Simulation summary

1. ordered Ga0.2Al0.8N (I-4): HSE06 calculated direct band gap 4.945 eV
2. Li2ZnSiS4 (I-4), (100)-oriented surface, 11.1 Å slab: HISS calculated direct band gap 4.606 eV
3. Cs2KI3 (P-3m1), (11-20)-oriented surface, 5.2 Å slab: HSE06 calculated direct band gap 4.657 eV
4. Ba2TeH2 (I4/mmm), (100)-oriented surface, 13.0 Å slab: PBEsol calculated direct band gap 0.536 eV
5. Bi2S2Se (Immm): r2SCAN calculated direct band gap 1.170 eV
6. zinc aluminum selenide (I-42m), (101)-oriented surface, 14.6 Å slab: r2SCAN calculated direct band gap 2.553 eV [expt.: ZnAl2Se4 (I-4): band gap = 3.52 eV (at 13 K, by optical spectroscopy, on a single crystal)]
7. Cd4ZnS4Te (R3m), (11-20)-oriented surface, 8.3 Å slab: r2SCAN+D3(BJ) calculated direct band gap 1.882 eV
8. Sn3GeS4Se4 (Pm), freestanding sheet, 2-layer stack: rVV10 calculated direct band gap 0.410 eV
9. ZrSn2S6 (P-31m): HSE06+D3 calculated direct band gap 1.727 eV
10. palladium tetrafluoride (Cmce): HISS (remark: doubtful) calculated direct band gap 1.850 eV
11. KGeF3 (P2_1/m), (100)-oriented surface, 13.5 Å slab: HSE06 calculated direct band gap 4.861 eV
12. GaAl4P2Sb3 (Cm): PBEsol calculated direct band gap 0.954 eV
13. Mg2CdZn2Se5 (Imm2), (100) surface, 6.2 Å film: HSE06 calculated direct band gap 3.027 eV
14. LaAgO (P4/nmm), (100)-oriented surface, 10.0 Å slab: HSE06 (remark: doubtful: the gap is so narrow that the bands may be crossed or inverted) calculated direct band gap 0.182 eV
15. Ca2H3Br (P-3m1), (10-10)-oriented surface, 10.0 Å slab: GW (G₀W₀@r2SCAN) (remark: doubtful) calculated direct band gap 3.981 eV
16. TlNbOBr4 (C2), freestanding sheet, 2-layer stack: HSE06 calculated direct band gap 2.249 eV
17. Rb3HCl2, (11-20) film, about 9 Å thick ({110} on the underlying cubic axes): HSE06 calculated direct band gap 3.602 eV
18. ScAgTe2O8 (Cmmm), (010)-oriented surface, 7.1 Å slab: r2SCAN (remark: doubtful: the gap is so narrow that the bands may be crossed or inverted) calculated direct band gap 0.121 eV
19. mercury selenide (Pnma): HISS calculated direct band gap 1.059 eV, mh* (harmonic average over directions) 0.248 m0 [expt.: HgSe (F-43m): band gap = 0.0 eV (zero-gap material); HgSe (zinc blende, F-43m): hole mass = 0.78 m_e (single value)]
20. KNa2P (Pmmn), (100) surface, 4.9 Å film: TASK calculated direct band gap 1.182 eV
21. BaZnP, thin (010)-oriented layer, thickness ≈ 12 Å, indices referred to the ordered cell, Cu substituted for the outermost Zn: HSEsol calculated direct band gap 0.932 eV
22. NaLi4NBr2 (R-3m), (11-20)-oriented surface, 7.6 Å slab: HSE06 calculated direct band gap 2.180 eV
23. LaBiO4, thin (001)-oriented layer, thickness ≈ 10 Å, indices referred to the ordered cell, Se substituted for the outermost O: vdW-DF-cx (remark: doubtful: the gap is so narrow that the bands may be crossed or inverted) calculated direct band gap 0.141 eV
24. β-potassium borohydride, (100)-oriented surface, 4.6 Å slab: HISS calculated direct band gap 7.205 eV
25. YScO4 (Cm), (010)-oriented surface, 8.9 Å slab: HISS calculated direct band gap 4.700 eV
26. Sr2MgSb2 (Cmc2_1), (100)-oriented surface, 4.7 Å slab: HISS calculated direct band gap 1.107 eV
27. Cd3ZnS3Te (P3m1), (11-20)-oriented surface, 10.3 Å slab: HISS calculated direct band gap 2.396 eV
28. potassium metathioborate (R-3c), (10-11)-oriented surface, 10.7 Å slab: HSE12s calculated direct band gap 3.527 eV
29. SrPS4 (P-1), (110) surface, 10.8 Å film: HSE06 calculated direct band gap 3.542 eV
30. Cs2ThCl6 (Fm-3m), (111) surface, 6.2 Å film: r2SCAN+rVV10 calculated direct band gap 5.426 eV
31. InAl4P4As (R3m), (11-20) surface, 7.9 Å film: HSE06 calculated direct band gap 2.253 eV
32. Cd2Zn3SSe4 (C2): PBEsol calculated direct band gap 0.976 eV